rhombohedral ordered Ga0.25Al0.75P0.75As0.25 in R3m, no. 160 was studied in DFT (r2SCAN), where its volume equals 21.0 Å³/atom.

Within PET-OMat-S+D3(BJ) (machine-learned potential), trigonal Zn2SCl2 in P-3m1, no. 164 is found to have a volume of 19.2 Å³/atom.

Within PET-OMat-S+D3(BJ) (machine-learned potential), trigonal ordered Cs0.5K0.5CdAs in P-3m1, no. 164 is found to have a volume of 32.0 Å³/atom.

Within DFT (LDA), tetragonal HfSc2Mg in P4/mmm, no. 123 is found to have a volume of 21.7 Å³/atom.

When CaTiF5 (C2/c) is measured, the volume is 14.94 Å³/atom (293 K, diffraction). Within DFT (r2SCAN), CaTiF5 in C2/c is found to have a volume of 14.9 Å³/atom.

orthorhombic ordered Ga0.5Al0.5N in Pmc2_1, no. 26 was studied in DFT (r2SCAN), where its volume equals 10.9 Å³/atom.

Within rVV10, epsilon-InSe in P-6m2, no. 187 ([0001] axis strained uniaxially by +0.8%) is found to have a volume of 30.8 Å³/atom.

Within DFT (r2SCAN), tetragonal VTlCs2Se4 in I-42m, no. 121 ([110] axis strained uniaxially by -0.75%) is found to have a volume of 36.0 Å³/atom.

tetragonal NbWTi2C4 in P4mm, no. 99 was studied in DFT (r2SCAN), where its volume equals 10.5 Å³/atom.

As measured, Mg2Si (Fm-3m) at ambient pressure has a volume of 21.34 Å³/atom (diffraction). Within DFT-PBEsol, Mg2Si in Fm-3m (at 1.5 GPa) is found to have a volume of 20.6 Å³/atom.

RuCuIn in P4/nmm was studied in hybrid DFT (HSE06), where its volume equals 15.1 Å³/atom.

monoclinic Zn2HgSSe2 in Cm, no. 8 was studied in DFT-PBEsol, where its volume equals 23.1 Å³/atom.